Simulation summary

Calculations on wurtzite SiC (+1% biaxial strain in the (11-20) plane) with GW (G0W0@PBE) yield a calculated bandgap energy of 2.99 eV. In experiments on unstrained SiC (2H, P63mc), the band gap is 3.2 eV. With PBE+D3(BJ), we obtain for tetragonal NaK2Cl3 (I4/mmm, #139) (-2% biaxial strain in the (001) plane) an average electron effective mass of 0.44 m_0. With DFT-LDA, we obtain for Zr12MnCoTe4 (P-62m) (+3% biaxial strain in the (0001) plane, other dimensions held) an average nearest-neighbour interatomic distance of 2.807 angstrom, a minimum distance from Mn to its nearest neighbors of 2.579 angstrom and a distance from manganese to the furthest atom in its first coordination sphere of 2.579 angstrom. With DFT (PBE), we obtain for B2NP (R3m) (remark: without LO-TO splitting) a highest optical phonon frequency at Γ of 970 cm⁻¹. Calculations on α-quartz SiO2 (P3221) (+0.8% biaxial strain in the (0001) plane) with SCAN yield a calculated bandgap energy of 6.66 eV. In experiments on unstrained SiO2 (quartz, P3121), the band gap is 9.0 eV (approximate). With DFT (PBE), we obtain for WRuIr2O8 (Cmmm) a calculated bandgap energy of 0.00 eV. With MACE-MPA-0+D3(BJ) (machine-learned potential), we obtain for monoclinic Ga2Sc3N5 (C2/m, #12) (-2.25% biaxial strain in the (001) plane, other dimensions held) an elastic strain energy of 18.79 meV/atom and a mean in-plane stress σ∥ (positive = tensile) of -13.55 GPa. Calculations on In4PSb3 (P-4m2) (on the lattice of In4AsSb3) with SevenNet-l3i5 (machine-learned potential) yield a lowest zone-center optical phonon frequency (negative if imaginary) of 33.82 cm⁻¹. Calculations on rhombohedral ZnCdLi2F6 (R3, #146) (+2.4% uniaxial strain along [11-20]) with DFT (PBEsol) yield an average strain perpendicular to the loading direction of -0.739 %. With GFN1-xTB (tight binding), we obtain for orthorhombic Sn3SiGe2 (Imm2, #44) a cell volume per atom of 28.1 Å3/atom. With DFT (PBEsol), we obtain for orthorhombic TaCu2TlS4 (Ama2, #40) (-1.2% biaxial strain in the (001) plane) a lattice parameter along the a axis of 7.200 angstrom, a unit cell dimension b of 17.75 angstrom, a c of 5.489 angstrom, a crystallographic density Dx of 6.064 g/cc, an average nearest-neighbour interatomic distance of 2.402 angstrom and a minimum distance from Tl to its nearest neighbors of 3.151 angstrom. Experiment gives TaCu2TlS4 (Ama2) a = 7.387, b = 18.092, c = 5.523 Å (diffraction, on the paper's own axes). Calculations on tetragonal NiZr2 (I4/mcm, #140) (at 4 GPa) with PET-OMAD-S (machine-learned potential) yield a cell volume per atom of 17.1 Å3/atom. In experiments on NiZr2 (I4/mcm) at ambient pressure, the volume is 18.32 Å³/atom (diffraction).